Calculated properties

When TaNb3P4 (C2) (uniaxial [100] strain of -1%) is calculated with PET-OMat-S+D3(BJ) (machine-learned potential), the cell volume per atom is 15.5 Å³ per atom.
When SiGe (P6_3/mmc) is calculated with LDA, the cell volume per atom is 17.5 Å³ per atom.
We ran LDA on Zr2SSe3 (P3m1) and found that its cell volume per atom is 23.1 Å³ per atom.
We ran AM05 on B2 WMo (optimized from the CsCl prototype) and found that its cell volume per atom is 15.5 Å³ per atom.
When AlB7N6P2 (Cm) (pressure: 1.5 GPa) is calculated with PET-MAD-S 1.6+D3(BJ) (machine-learned potential), the cell volume per atom is 10.4 Å³ per atom.
When Cd2SeTe (R3m) (+2% biaxial strain parallel to (0001)) is calculated with PBE+D3(BJ), the cell volume per atom is 32.7 Å³ per atom.
We ran PBE on ScVSi2 (Pmn21) and found that its cell volume per atom is 15.4 Å³ per atom.
We ran PBE on α-W and found that its cell volume per atom is 16.1 Å³ per atom. When it is measured, the volume is 15.85 Å³/atom (diffraction).
When fcc Ru is calculated with r²SCAN, the cell volume per atom is 13.6 Å³ per atom. Measurements on Ru (P63/mmc) find a volume of 13.55 Å³/atom (diffraction).
We ran Stillinger-Weber (force field) on Cd6S5Se (Cm) (+2% biaxial strain parallel to (001)) and found that its cell volume per atom is 26.0 Å³ per atom.
When δ-NbN is calculated with r²SCAN, the cell volume per atom is 10.7 Å³ per atom. Experiment gives it a volume of 10.57 Å³/atom (diffraction).
We ran PET-OMat-S (machine-learned potential) on In2PAs (I-42d) and found that its cell volume per atom is 28.0 Å³ per atom.